Calculated properties

* rocksalt lanthanum monosulfide: DFT-PBEsol a 5.804 Å, mass density 5.809 g/cm3, mean nearest-neighbor separation 2.902 Å, distance from lanthanum to the closest atom in its first coordination shell 2.902 Å, distance from La to its farthest first-shell neighbor 2.902 Å; vs experimental value: a = 5.857 Å (rocksalt, powder XRD), density = 5.61 g/cm³ (cubic, 298 K)
* yttrium scandium indium nitride (Y₂Sc₂InN₅) in I4/mmm: DFT-PBE theoretical bandgap energy 0.34 eV
* HfSnGe2O8 in Cmm2: MACE-MPA-0+D3(BJ) (machine-learned potential) E_f -2.31 eV atom⁻¹
* GePbO₂ in P4mm, at 3 GPa: PBE+U theoretical bandgap energy 0.88 eV
* GaAl2N3 in P3m1, +4.5% shear strain between [11-20] and [1-100]: DFT-PBEsol total (electronic + ionic) dielectric constant 9.1
* β-silicon carbide, +1.5% biaxial strain in the (001) plane, other dimensions held: PBEsol+D3 directional harmonic mean hole mass ⟨1/m_h*⟩⁻¹ 0.544 m₀, E_strain 7.572 meV per atom, mean biaxial stress (tension positive) 7.504 GPa; vs experimental value: unstrained SiC (3C, F-43m): hole mass = 0.45 m_e
* sibirskite (CaHBO₃): DFT-PBE distance from calcium to the closest atom in its first coordination shell 2.344 Å, distance from Ca to its farthest first-shell neighbor 2.423 Å
* potassium chromium platinum fluoride (K₄CrPtF₁₂) in R3̄m, +0.5% biaxial strain in the (0001) plane: HSEsol largest atomic spin magnetic moment 1.721 μ_B
* Ir6AgNi in P-6m2: DFT-PBEsol V/N 14.0 Å³ per atom
* tantalum(V) oxide (Ta₂O₅) in Pmmn, -0.75% uniaxial strain along [010]: HSE06@PBE theoretical min. direct gap 4.735 eV; vs experimental value: unstrained Ta2O5 (Amm2): band gap = 4.0 eV (powder, diffuse reflectance)
* Ga₃PSb₂ in P3m1, +1% uniaxial strain along [11-20]: DFT-PBEsol average transverse strain -0.249 %
* EuSrHfZrO₆ in F4̄3m, at 4 GPa: DFT-PBE theoretical bandgap energy 0.25 eV
* ordered ScTa₀.₅Nb₀.₅O₄ in P2, -1.5% uniaxial strain along [001]: r2SCANh theoretical min. direct gap 5.108 eV
* La7Ir3 in P63mc: DFT-r2SCAN density of electronic states g(E) within roughly 0.4 eV on either side of the Fermi level 1.020 states/eV per atom
* Ru2CuAl in Pmn21: DFT-PBEsol V/N 13.0 Å³ per atom
* V₃FeO₄F₄ in Ama2: PBE+U V/N 11.6 Å³ per atom